PBEsol+DMFT at 600 K with a fixed double counting, paramagnetic gives the Co-Ru compound CoRu₂ in P3̄m1, #164 (double counting: fixed, bands: pbesol, kelvin: 600) a charge gap of the paramagnetic DMFT solution of 0.0 eV, a mass renormalisation factor within DMFT of 1.97, a Sommerfeld constant per formula unit calculated within DMFT of 25.0 mJ/(mol K²), a maximum persistent local magnetic moment along one axis in the paramagnetic state (DMFT) of 0.90 μB and a largest DMFT instantaneous on-site magnetic moment (z component) of 1.70 μB.

r²SCAN gives zinc tungsten oxide (ZnW₂O₅) in P3m1, #156 a calculated minimum direct band gap of 0.67 eV.

r²SCAN gives Ir4PtBe16Ge3 in P-43m a D_calc of 9.38 g/cc, an energy relative to the most stable decomposition products of 142 meV per atom, an energy of cohesion of 4.77 eV per atom and a density of states at the Fermi level of 0.14 per eV per atom.

r²SCAN predicts that the (221̄) face of lanthanum iron oxide (La₄Fe₆O₁₅) in Cm, #8 (remark: perhaps lowered by a distortion) has a surface energy per unit area of 1.09 J/m^2.

HSE06 gives Cd2 O7 P1 V1 in P2₁, #4 a calculated band gap of 4.48 eV.

r²SCAN gives lanthanum iron gallium germanide (La₂Fe₂GaGe₃) in P1, #1 a shear modulus of 59 GPa and an elastic modulus (E) of 143 GPa.

r²SCAN predicts that La3AgO5 in P21/m has an energy relative to the most stable decomposition products of 32 meV per atom.

r²SCAN predicts that MnInGaAlO6 in P1 has a magnetic moment of 0.00 μ_B/atom.

r2SCAN+rVV10 gives magnesium ruthenium telluride (MgRu₂Te₅) in P2₁, #4 a D_calc of 7.36 g/cc, an energy relative to the most stable decomposition products of 57 meV per atom and an energy of cohesion of 3.98 eV per atom.

r²SCAN gives the W-Mo compound W₄Mo in I4/m, #87 an incompressibility of 311 GPa.

r2SCAN+rVV10 predicts that chromium niobium nitride (Cr₂NbN₂) in P3̄, #147 has a ΔHf of -0.63 eV per atom.

r2SCAN, with a whole hole gives beryllium tungsten oxide (BeWO₃) in P2₁/c, #14 (element: O, hole: whole) a first inflection point of the O K-edge with a full core hole of 531.0 eV, a photon energy of the first O K-edge NEXAFS peak (FCH) of 535.1 eV, a full-core-hole (FCH) O 1s photoabsorption cross section at the lowest-energy peak of 0.693 Mb and an energy of the strongest O K-edge peak (full core hole) of 539.6 eV.

r2SCAN+rVV10 predicts that samarium beryllium scandium sulfide (SmBe₂ScS₅) in C222₁, #20 (remark: 4f moments left out) has a magnetic moment of 0.00 μ_B/atom.

r²SCAN predicts that the Sc-Zn-Ga compound ScZn₂Ga in Cm, #8 has a ΔHf of -0.45 eV per atom.

PBEsol+DMFT at 600 K, paramagnetic gives iron oxide (Fe₃O₄) in Imma, #74 (double counting: following, bands: pbesol, kelvin: 600) a maximum persistent local magnetic moment along one axis in the paramagnetic state (DMFT) of 4.80 μB.

r2SCAN+rVV10 gives H₂Si₂CO₃ in R3m, #160 a ΔHf of -1.80 eV per atom.

r²SCAN gives Ge1 N4 Zr2 in P2₁/m, #11 a magnetic moment of 0.00 μ_B/atom.

r2SCAN+rVV10 gives titanium molybdenum telluride (TiMo₆Te₆) in C2/m, #12 a D_calc of 7.11 g/cc, an energy relative to the most stable decomposition products of 21 meV per atom, an energy of cohesion of 4.63 eV per atom and a density of states at the Fermi level of 0.13 per eV per atom.

r²SCAN predicts that the Mg-Mn-Zn compound MgMn₂Zn in F4̄3m, #216 has a largest local moment of 3.89 μB, a spontaneous magnetization of 0.01 T, a magnitude of the spin polarization at the Fermi level of 21 % and a FM stabilisation energy against the most favourable competing order of -298 meV per magnetic atom.

r²SCAN gives lithium niobium manganese hydride (Li₆Nb₄Mn₅H₃₀) in I4̄, #82 a shear modulus of 67 GPa and an elastic modulus (E) of 164 GPa.

PBEsol+DMFT at 600 K with a fixed double counting, paramagnetic predicts that CaCu5-type LaCo₅ in P6/mmm, #191 (double counting: fixed, kelvin: 600) has a charge gap of the paramagnetic DMFT solution of 0.0 eV, a mass renormalisation factor within DMFT of 2.50, a Sommerfeld constant per formula unit calculated within DMFT of 107.1 mJ/(mol K²), a maximum persistent local magnetic moment along one axis in the paramagnetic state (DMFT) of 0.90 μB and a largest DMFT instantaneous on-site magnetic moment (z component) of 1.63 μB.

r²SCAN predicts that yttrium copper hafnium oxide (Y₂CuHfO₆) in Pmc2₁, #26 (remark: the magnetic order is undecided) has a magnetic moment of 0.10 μ_B/atom.

r²SCAN gives Fe8Rh7Ag in Pm-3m a shear modulus of 67 GPa and an elastic modulus (E) of 182 GPa.

G0W0 from HSE06 with spin-orbit coupling gives Ge3 Pb1 Se4 in Pm3̄m, #221 (start: HSE06) an energy margin of the class assignment at the G0W0 level of 0.05 eV, an E_inv (G0W0, negative for inverted bands) of -0.66 eV and a lasting inversion energy from one-shot GW of -0.05 eV.

r²SCAN gives the (0001) surface of BaCa2MnPHF4 in R3m a surface energy per unit area of 0.42 J/m^2.

r²SCAN predicts that the Hf-Fe-Al compound Hf₆FeAl₂ in P6̄2m, #189 has an energy lowering from the most stable collinear to a spiral spin structure of 0.0 meV per magnetic atom, a twist rate of the spin spiral of 0 ° per nm and a departure from collinearity between the closest mutually rotated neighbouring moments in the spiral of 0.00 degrees.

r2SCAN+U predicts that Ni2WO5 in P-1 has a calculated band gap of 2.39 eV.

r2SCAN+U predicts that yttrium copper oxide (Y₂CuO₄) in Cmce, #64 has an energy lowering from the most stable collinear to a spiral spin structure of 0.0 meV per magnetic atom, a departure from collinearity between the closest mutually rotated neighbouring moments in the spiral of 0.00 degrees and a twist rate of the spin spiral of 0 ° per nm.

r2SCAN+rVV10 predicts that Ag1 Cu3 O2 P1 in P1, #1 has a D_calc of 6.52 g/cc, an energy relative to the most stable decomposition products of 74 meV per atom, an energy of cohesion of 4.35 eV per atom and a density of states at the Fermi level of 0.17 per eV per atom.

HSE06 gives P2 S6 Sn1 in R3, #146 a calculated minimum direct band gap of 2.40 eV.

r2SCAN+U predicts that CuSiO3 in Pnma has a calculated minimum direct band gap of 2.41 eV. Measurements on CuSiO3 (dehydrated dioptase, R-3) find a band gap of 3.52 eV (powder, 300 K, UV-VIS reflectance).

r²SCAN predicts that magnesium tantalum oxide (Mg₂Ta₂O₇) in P1̄, #2 (without spin polarization) has a ΔHf of -3.09 eV per atom.